Simulation summary

| compound | space group | case | theory | remark | average volume per atom [Å^3/atom] | expt. |
|---|---|---|---|---|---|---|
| silver cerium nitride (Ag2CeN2) | P-3m1, no. 164 | - | r2SCAN+D4 | - | 14.9 | - |
| KMgBiI6 | P312 | +1% biaxial strain in the (0001) plane | PET-OMAD-S (machine-learned potential) | - | 42.9 | - |
| barium titanium sulfide (BaTiS4) | C2/c, no. 15 | +2% biaxial strain in the (100) plane | DFT-r2SCAN | - | 28.7 | - |
| 84R-SiC | - | - | DFT-r2SCAN | - | 10.3 | volume = 10.36 Å³/atom (diffraction) |
| Pt-Ag compound Pt2Ag3 | I4/mmm, no. 139 | - | mBEEF | - | 16.1 | - |
| thallium copper zirconium selenide (Tl2Cu2ZrSe4) | C2/m, no. 12 | +1% biaxial strain in the (001) plane | DFT-HSE06 | - | 24.1 | - |
| NiAgPd2In2 | P3m1 | -1% biaxial strain in the (11-20) plane | PET-MAD-S 1.6 (machine-learned potential) | - | 16.1 | - |
| Ba2ZnSn | Imm2 | - | DFT-r2SCAN | - | 33.8 | - |
| Sn5STe4 | Imm2 | at 4 GPa | SG4 | - | 27.3 | - |
| AgAsSe | P2_1/m, no. 11 | - | DFT-PBEsol | - | 20.2 | - |
| iron aluminum germanide (Fe3AlGe2) | P6/mmm, no. 191 | - | DFT-r2SCAN | doubtful | 14.6 | - |
| AlRbAsH | P6_3mc, no. 186 | - | DFT (LDA) | - | 22.1 | - |
| bismuth selenide (Bi2Se3) | P31c, no. 159 | +1% biaxial strain in the (10-10) plane | DFT-PBEsol | - | 29.0 | unstrained Bi2Se3 (R-3m): volume = 28.38 Å³/atom (diffraction) |
| alpha-CF4 | C2/c | at 4 GPa | HSE06+D3 | doubtful: the pseudopotential, basis or grid may have caused an error | 10.5 | CF4 (C2/c) at ambient pressure: volume = 13.32 Å³/atom (diffraction) |
| FeCoAs | P-62m | - | DFT-PBEsol | - | 11.8 | - |
| barium calcium sulfide (Ba2CaS3) | P-3m1, no. 164 | - | OFR2 | - | 28.5 | - |
| Rh-Pt-Ni compound Rh5PtNi4 | P3m1, no. 156 | -3.6% uniaxial strain along [0001] | SevenNet-0 (machine-learned potential) | - | 13.1 | - |
| InSb | Pmna | - | DFT-r2SCAN | - | 28.2 | InSb (F-43m): volume = 33.98 Å³/atom (diffraction) |
| Be3Mn4S6Se | R3m, no. 160 | - | DFT-r2SCAN | - | 19.2 | - |
| Mn-Ni-Zn compound MnNiZn2 | I4/mmm, no. 139 | at 3 GPa | r2SCAN+rVV10 | - | 12.3 | - |
| C10H2Cl2O2S2 | C2/c, no. 15 | - | HSE06+D3 | - | 14.7 | - |
| lead oxide (Pb3O4) | Pbam, no. 55 | -1% biaxial strain in the (001) plane | DFT-PBEsol | - | 16.3 | unstrained Pb3O4 (P42/mbc): volume = 18.20 Å³/atom (293 K, diffraction) |
| WMo5N3 | P3m1 | +2% biaxial strain in the (0001) plane | PET-MAD-S 1.6 (machine-learned potential) | - | 12.2 | - |
| calcium indium bromide (CaInBr3) | R3m, no. 160 | - | DFT-r2SCAN | - | 37.4 | - |